ScCl3 (R-3), +4.5% biaxial strain in the (0001) plane
functional: PBE+D3(BJ)
remark: doubtful
lattice parameter c: 17.48 Å
(0001) out-of-plane strain: -1.291 %
experimental value: unstrained ScCl3 (hexagonal, R-3): a = 6.38, c = 17.79 Å

Ba4F14Ni3 (#189)
functional: PBE+U
cell length a: 7.063 Å
lattice parameter c: 7.623 Å

O6RuSn2Ta (#225)
functional: MACE-MPA-0 (machine-learned potential)
volume per atom: 13.2 Å^3/atom

MgHgS2 (R3m), +1.5% biaxial strain in the (0001) plane
functional: GGA-PBEsol
volume per atom: 24.3 Å^3/atom

silver selenide (Ag2Se) (#63), started as Cmcm
functional: LDA
K0: 36 GPa

Ba2Mn3O8Sc (#123)
functional: PBE+U
volume per atom: 12.8 Å^3/atom

HfN3TiZr (#44), +0.8% biaxial strain in the (001) plane
functional: GGA-PBE
volume per atom: 11.3 Å^3/atom

AlN3ScY (#107)
functional: GGA-PBE
computed lowest direct bandgap: 0.579 eV

NbPt3S4Se4 (#10)
functional: rVV10
electronic density of states near the Fermi level (within about 0.4 eV): 0.337 states/eV per atom

InGa2Al3N6 (Cm)
functional: GGA-PBE
cell length a: 11.88 Å
lattice constant b: 3.223 Å
lattice parameter c: 7.670 Å
mass density: 4.902 g/cm3
mean nearest-neighbour distance: 1.935 Å
β angle of the conventional unit cell: 104.8 deg

CoFeMnNi (#25), +1.6% biaxial strain in the (001) plane
functional: r2SCAN+rVV10
electronic density of states near the Fermi level (within about 0.2 eV): 0.770 states/eV per atom
⟨vF⟩: 3.289 10⁵ m/s
spin polarization near the Fermi level: -54.55 %
largest local magnetic moment (spin contribution): 3.281 Bohr magnetons

AlBi2NiO6 (#146)
functional: PET-OMat-S (machine-learned potential)
wavenumber of the lowest-lying optical phonon at the Brillouin zone centre (negative if imaginary): 104.3 cm⁻¹

CCaNa4S (#187), +1.5% shear strain between [11-20] and [0001]
functional: PBEsol+D3
remark: doubtful
electronic density of states near the Fermi level (within about 0.2 eV): 0.123 states/eV per atom

Br2LuN2Nb, ultrathin sheet, on the lattice of ScNbN2Br2
functional: GGA-PBE
remark: doubtful
CBM depth below vacuum: 5.70 eV

PbCr3Sn4O12 (Im-3)
functional: PBE+U
cell length a: 7.906 Å

Sc2Cl3Br3 (Pm)
functional: PET-MAD-S 1.6 (machine-learned potential)
shear modulus (VRH average): 9.34 GPa
polycrystalline Young's modulus (Hill): 22.16 GPa

β-copper(I) tetraiodomercurate(II) (#121), +2.4% biaxial strain in the (100) plane, other dimensions held
functional: GFN1-xTB (tight binding)
harmonic average of the effective mass of holes over crystal directions: 1.732 mₑ
elastic strain energy: 4.672 meV atom⁻¹
average in-plane normal stress (+ tensile, − compressive): 0.873 GPa

AsCaNaO4 (#62)
functional: GGA-PBE
remark: without LO-TO splitting
highest Γ-point phonon frequency: 835 cm⁻¹

F6PdRb2 (#225)
functional: GGA-PBEsol
enthalpy of formation: -2.12 eV atom⁻¹

cubic ZrO2 (Fm-3m)
functional: LDA
remark: doubtful: it includes the strain energy of another functional's geometry
enthalpy of formation: -3.80 eV atom⁻¹
experimental value: ZrO2 (phase not stated): formation enthalpy -1095 kJ/mol (298 K)

Ga7Te10 (#155), +1% biaxial strain in the (0001) plane
functional: PET-MAD-S 1.6 (machine-learned potential)
volume per atom: 32.9 Å^3/atom
experimental value: unstrained Ga7Te10 (R32): volume 31.10 Å³/atom (diffraction)

L10 AgAu
functional: PBE+D3(BJ)
electronic density of states near the Fermi level (within about 0.2 eV): 0.262 states/eV per atom
⟨vF⟩: 12.64 10⁵ m/s

C6Si5Sn (#156), -3% uniaxial strain along [1-100], other dimensions held
functional: GGA-PBEsol
elastic strain energy: 14.24 meV atom⁻¹
uniaxial stress (tension positive): -13.67 GPa

Mo2S5Se3W2 (#6), -1.2% uniaxial strain along [100]
functional: GFN1-xTB (tight binding)
electron effective mass: 1.05 mₑ

rubidium trisulfide (Rb2S3) (#36), +1% biaxial strain in the (100) plane, other dimensions held
functional: HSE06@PBE
computed lowest direct bandgap: 2.395 eV

AgRb5Te3 (#189)
functional: GGA-PBEsol
computed band gap: 1.04 eV

AgInAsCl (P3m1), +1% biaxial strain in the (0001) plane
functional: GGA-PBEsol
wavenumber of the lowest-lying optical phonon at the Brillouin zone centre (negative if imaginary): 23.79 cm⁻¹

Al2O5Zn2 (#194), -1% biaxial strain in the (10-10) plane
functional: GGA-PBEsol
volume per atom: 10.1 Å^3/atom

manganese telluride (MnTe) (#225), +0.5% biaxial strain in the (111) plane
functional: SevenNet-0 (machine-learned potential)
remark: not the ground state
elastic strain energy: 0.229 meV atom⁻¹
average in-plane normal stress (+ tensile, − compressive): 0.312 GPa

Al2C3Hf5 (#166), -1.2% biaxial strain in the (0001) plane
functional: GGA-PBE
cell length a: 3.244 Å
lattice parameter c: 51.42 Å
mass density: 10.44 g/cm3
mean nearest-neighbour distance: 2.400 Å
distance from carbon to the closest atom in its first coordination shell: 2.218 Å
maximum first-shell C–neighbour separation r_max: 2.334 Å

rhombohedral KNbO3 (R3m), +2% uniaxial strain along [0001]
functional: GGA-PBE
remark: without LO-TO splitting
highest Γ-point phonon frequency: 606 cm⁻¹
experimental value: unstrained KNbO3 (R3m): highest zone-centre phonon 600 cm⁻¹ (A1(TO) frequency)

FeRu (#221)
functional: GGA-PBEsol
elastic tensor component C12: 218.1 GPa
elastic tensor component C44: 173.7 GPa
largest local magnetic moment (spin contribution): 2.379 Bohr magnetons
Poisson's ratio (Hill): 0.317
longitudinal wave velocity of the polycrystalline aggregate: 6.103 km/s
transverse elastic wave velocity in the polycrystal: 3.159 km/s